Simulation summary

crystal; space group; lab value; theory; formation energy per atom [eV/atom]
Bi2ScAlO6; P4/mmm, no. 123; -; GGA-PBEsol; -2.13
Li3Ag3SbAs; P3m1, no. 156; -; MACE-MPA-0 (machine-learned potential); -0.31
ZrMoSi4; P2; -; GGA-PBEsol; -0.59
K2S3; Pnma, no. 62; K2S3 (Cmc21): formation enthalpy = -467.3 kJ/mol (powder, 298.15 K, National Bureau of Standards selected value from evaluated thermochemical measurements); PET-OMAD-S (machine-learned potential); -0.83